First-principles data

As measured, Y2Mo3O12 (P-421m) has a volume of 16.54 Å³/atom (293 K, diffraction). With r2SCAN+U, we obtain for monoclinic yttrium molybdate (Y2Mo3O12) (No. 15) a V/N of 13.4 Å³ per atom.
Calculations on Ba24Nb15TeO64 (R3m) with DFT (r2SCAN) yield a V/N of 17.5 Å³ per atom.
Calculations on trigonal ordered Mg0.125Zn0.875O (No. 156) with DFT (r2SCAN) yield a V/N of 11.8 Å³ per atom.
With DFT (r2SCAN), we obtain for triclinic Ca2(Se2O5)(SeO3) (No. 2) a V/N of 15.1 Å³ per atom.